Calculated properties

We ran PBEsol on CuAlTi2O6 [R3] (-2.25% biaxial strain in the (0001) plane, other dimensions held) (remark: doubtful: two programs disagree under PBEsol) and found that its m_h* (harmonic average over directions) is 3.505 m_0.
When an atomically thin sheet of In₆TeSSe₄ (uniaxially strained in-plane by +1.6%, normal to a shortest lattice vector) is calculated with PBE, the total energy per atom referenced to zero strain is 1.003 meV/atom and the σ_2D (uniaxial, tensile positive) is 0.718 N/m.
We ran PBE+D3(BJ) on orthorhombic Cu₆STe₅ [Pmm2] ((001) plane strained biaxially by +1%) and found that its length of lattice vector a is 3.299 Å, its cell parameter along the b axis is 3.950 Å, its c is 18.90 Å, its mass per unit volume is 7.087 g/cm³, its average nearest-neighbor distance is 2.515 Å and its min. Cu–1NN distance is 2.273 Å.
We ran PBE on h-BN (starting from the P63/mmc structure) (remark: doubtful: it includes the strain energy of another functional's geometry) and found that its total energy with respect to the Fmm2 structure is 0.290 meV/atom.
We ran PBEsol on orthorhombic NbMnSi₂ [Pmn2₁] and found that its net spin moment is 0.3 μB per atom.
We ran r2SCAN on monoclinic MoP₂ [C2/m] ((001) plane strained biaxially by +3%) and found that its electronic density of states near the Fermi level (within about 0.2 eV) is 0.305 states/eV per atom.
We ran EAM (force field) on orthorhombic AgAu₂ [Cmcm] ((001) plane strained biaxially by +0.5%) and found that its mean atomic volume is 17 Å^3/atom.
When trigonal Au₂Co₇Sn₃ [P3m1] is calculated with PBEsol, the net spin moment is 0.7 μB per atom.
We ran r2SCAN on VFe3N [P4/mmm] (-1.5% biaxial strain in the (110) plane) (remark: doubtful) and found that its electronic density of states near the Fermi level (within about 0.2 eV) is 0.880 states/eV per atom, its spin polarisation near the Fermi level is -53.03 % and its largest on-site spin moment is 2.742 μ_B.
We ran PBEsol on Mn3ZnN [Pm-3m] and found that its net spin moment is 0.8 μB per atom.
We ran revPBE on tetragonal YSc₂GaN₄ [I4/mmm] and found that its enthalpy of formation is -1.1 eV per atom.
We ran r2SCAN on Sr2ZrTiO6 [Fm-3m] (-3% uniaxial strain along [001]) and found that its mean atomic volume is 13 Å^3/atom.
When monoclinic InGaAlP₃ [Cm] (under 4 GPa) is calculated with GW (G0W0 from PBE), the calculated smallest direct gap is 2.319 eV.
We ran HSE06@PBE on trigonal In₄Te₂SeS [P3m1] and found that its calculated smallest direct gap is 0.501 eV.
When GeBiTe2 [R-3m] is calculated with PBEsol, the electronic density of states near the Fermi level (within about 0.4 eV) is 0.451 states/eV per atom.
We ran PBE+D3(BJ) on hexagonal GaBNAs [P6̄m2] (uniaxially strained by -1% along [112̄0]) and found that its length of lattice vector a is 3.294 Å, its c is 6.779 Å, its mass per unit volume is 4.446 g/cm³, its average nearest-neighbor distance is 1.894 Å, its min. B–1NN distance is 1.893 Å and its longest B–neighbour distance in the first coordination sphere is 1.900 Å.
Experimentally, NiSi (Pnma) has a highest zone-centre phonon of 398 cm⁻¹ (film, Raman scattering at room temperature). When orthorhombic NiSi [Pmmn] ((100) plane strained biaxially by -1.2%) is calculated with PET-MAD-S 1.6 (machine-learned potential) (remark: without LO-TO splitting), the highest-frequency Γ mode without LO–TO splitting is 443 1/cm.
We ran MACE-MPA-0 (machine-learned potential) on tetragonal Ba₂SrTi₃O₉ [P4/mmm] (uniaxially strained by -0.5% along [001]) and found that its total energy per atom referenced to zero strain is 0.234 meV/atom and its σ_uniaxial (tensile > 0) is -1.185 GPa.
When hexagonal HfSe [P6̄m2] is calculated with SevenNet-0 (machine-learned potential), the lowest q = 0 optical phonon frequency ν_opt (minus sign if imaginary) is 138.5 1/cm.
When Pt4GeSi3 [Pmc21] is calculated with PBEsol, the electronic density of states near the Fermi level (within about 0.4 eV) is 0.249 states/eV per atom.
When orthorhombic Zn₅S₃SeTe [Imm2] is calculated with HSE06, the calculated E_gap is 2.1 eV.
When orthorhombic SnSi₂O₆ [C222] (uniaxially strained by +2.4% along [010]) is calculated with PBEsol, the length of lattice vector a is 5.205 Å, the cell parameter along the b axis is 9.783 Å, the c is 5.793 Å, the mass per unit volume is 3.050 g/cm³, the average nearest-neighbor distance is 1.655 Å and the min. Si–1NN distance is 1.616 Å.
When tetragonal TiCrN₂ [P4/mmm] ((110) plane strained biaxially by +1.2%) is calculated with LDA, the electronic density of states near the Fermi level (within about 0.2 eV) is 0.515 states/eV per atom, the average v_F is 4.177 10⁵ m/s, the spin polarisation near the Fermi level is 22.88 %, the largest on-site spin moment is 2.075 μ_B, the total energy per atom referenced to zero strain is 5.454 meV/atom and the average in-plane stress (σ_xx + σ_yy)/2 (tensile > 0) is 8.315 GPa.
When Pb2ZrTiO6 [I4mm] (-1% biaxial strain in the (100) plane) is calculated with PBEsol, the calculated E_gap is 2.2 eV.